At the PET-OMAD-S (machine-learned potential) level, CuSiBiS in R3m, no. 160 (remark: without LO-TO splitting) shows a highest-frequency Γ mode without LO–TO splitting of 502 cm⁻¹. At the DFT (r2SCAN) level, Mg2Sn2SSe3 in Pmm2, no. 25 (remark: without LO-TO splitting) shows a highest-frequency Γ mode without LO–TO splitting of 243 cm⁻¹. According to SevenNet-0+D3(BJ) (machine-learned potential), LiAg4F5 in I4/m (remark: without LO-TO splitting) has a highest-frequency Γ mode without LO–TO splitting of 339 cm⁻¹. According to DFT (r2SCAN), Ga5Al3Sb4As4 in Amm2, no. 38 (+1.5% uniaxial strain parallel to [100]) (remark: without LO-TO splitting) has a highest-frequency Γ mode without LO–TO splitting of 344 cm⁻¹. At the hybrid DFT (HSE06) level, Sr2MgS3 in P-3m1 (remark: without LO-TO splitting) shows a highest-frequency Γ mode without LO–TO splitting of 317 cm⁻¹. At the DFT (PBEsol) level, Ba2Zn3 in Immm (remark: without LO-TO splitting) shows a highest-frequency Γ mode without LO–TO splitting of 194 cm⁻¹. At the DFT (PBEsol) level, intermetallic Zr2MgAl in Cmmm, no. 65 (remark: without LO-TO splitting) shows a highest-frequency Γ mode without LO–TO splitting of 304 cm⁻¹. According to DFT (PBEsol), the titanium rhodium copper silicide TiRhCuSi2 in I-4m2, no. 119 (remark: without LO-TO splitting) has a highest-frequency Γ mode without LO–TO splitting of 571 cm⁻¹. At the PET-OMat-S (machine-learned potential) level, the potassium calcium bromide KCaBr3 in Cmcm, no. 63 (-0.75% equibiaxial strain in (001)) (remark: without LO-TO splitting) shows a highest-frequency Γ mode without LO–TO splitting of 204 cm⁻¹. According to DFT (r2SCAN), Ti3Se in R-3c (remark: without LO-TO splitting) has a highest-frequency Γ mode without LO–TO splitting of 356 cm⁻¹. At the hybrid DFT (HSE06) level, Ga5AlAs2Sb4 in P3m1, no. 156 (in the unit cell of Ga5AlP2Sb4) (remark: without LO-TO splitting) shows a highest-frequency Γ mode without LO–TO splitting of 354 cm⁻¹. Measurements on unstrained SiO2 (rutile (stishovite), P42/mnm) find a highest zone-centre phonon of 967 cm⁻¹ (Raman scattering). At the DFT (r2SCAN) level, SiO2 in C222_1, no. 20 (under uniaxial strain of +4.5% in the [001] direction, other dimensions fixed) (remark: doubtful: the cell's symmetry or starting geometry may have kept it from a lower structure; without LO-TO splitting) shows a highest-frequency Γ mode without LO–TO splitting of 1249 cm⁻¹. According to rVV10, Au2Bi2O2SSe in P4mm, no. 99 (in the unit cell of Ag2Bi2O2SSe) (remark: without LO-TO splitting) has a highest-frequency Γ mode without LO–TO splitting of 388 cm⁻¹. At the DFT (r2SCAN) level, SnSi3 in P3m1 (remark: without LO-TO splitting) shows a highest-frequency Γ mode without LO–TO splitting of 466 cm⁻¹. According to SevenNet-0 (machine-learned potential), intermetallic ReInAl2 in I4/mmm, no. 139 (in the unit cell of MnInAl2) (remark: without LO-TO splitting) has a highest-frequency Γ mode without LO–TO splitting of 229 cm⁻¹. At the DFT (r2SCAN) level, intermetallic Ta2Ni in I4/mmm, no. 139 (remark: without LO-TO splitting) shows a highest-frequency Γ mode without LO–TO splitting of 211 cm⁻¹.